We ran rVV10 on C6H16I2N2Pd (space group C2/c, monoclinic) and found that its average volume per atom is 10.7 Å3/atom. Measurements on it find a volume of 10.84 Å³/atom (100 K, diffraction).
When BeCu2PbSe4 (space group Ama2, orthorhombic) is calculated with SevenNet-l3i5 (machine-learned potential), the average volume per atom is 23.1 Å3/atom.
When FeSbO4 (space group I41/a, tetragonal) (at 6 GPa) is calculated with r²SCAN, the maximum spin magnetic moment on a single atom is 3.974 μ_B.
When Eu6Ag16C (space group Im-3m, cubic) is calculated with PBE+U, the magnetic moment is 1.86 Bohr magnetons per atom.
We ran PET-OMat-S (machine-learned potential) on MnPtBi2O8 (space group Cmmm, orthorhombic) (remark: without LO-TO splitting) and found that its highest phonon wavenumber at q = 0 (without LO–TO splitting) is 635 cm⁻¹.
When AuCu3-type UPb3 (space group Pm-3m, cubic) is calculated with mBEEF, the magnetic moment is 0.00 Bohr magnetons per atom.
We ran r²SCAN on MgAl2O4 spinel (space group Fd-3m) (-1.5% biaxial strain in the (110) plane) (remark: doubtful: two programs disagree under PBEsol) and found that its reciprocal of the direction-averaged inverse hole effective mass is 1.871 m_0.
When C18H16Cl2N4O2S2 (space group P-1, triclinic) is calculated with r2SCAN+rVV10, the ΔHf is -0.19 eV/atom.
When TlI-type SnS (+1% biaxial strain in the (001) plane) is calculated with HSE, the calculated bandgap energy is 0.71 eV. Experiment gives unstrained SnS (Pnma) a band gap of 1.1 eV.
We ran HSEsol on RuNi2Al3 (space group P-3m1, trigonal) and found that its calculated bandgap energy is 0.00 eV.
We ran r2SCAN+rVV10 on ScCuZnAl (space group F-43m, cubic) and found that its density of states within about 0.2 eV of the Fermi energy is 0.265 states/eV per atom and its average Fermi velocity is 8.708 10⁵ m/s.
When Mn4FePtPd4 (space group P4mm, tetragonal) is calculated with GGA-PBEsol (remark: not the ground state), the B0 is 169 GPa.
When HfSnS2Se2 (space group P-3m1, trigonal) is calculated with PET-OMat-S+D3(BJ) (machine-learned potential), the Hill-averaged shear modulus GH is 19.62 GPa, the Young's modulus (Voigt–Reuss–Hill average) is 49.54 GPa, the stiffness matrix element C11 is 124.8 GPa, the stiffness matrix element C12 is 36.56 GPa, the stiffness matrix element C13 is 8.12 GPa and the stiffness matrix element C33 is 32.57 GPa.
When Sr3N2 (space group R-3c, rhombohedral) is calculated with GGA-PBEsol, the B0 is 58 GPa.
We ran r²SCAN on CrPt4 (space group I4/m, tetragonal) (remark: not the ground state) and found that its magnetic moment is 0.55 Bohr magnetons per atom.
We ran GGA-PBEsol on NaBiSn2O6 (space group P4/mmm, tetragonal) and found that its ΔHf is -1.53 eV/atom.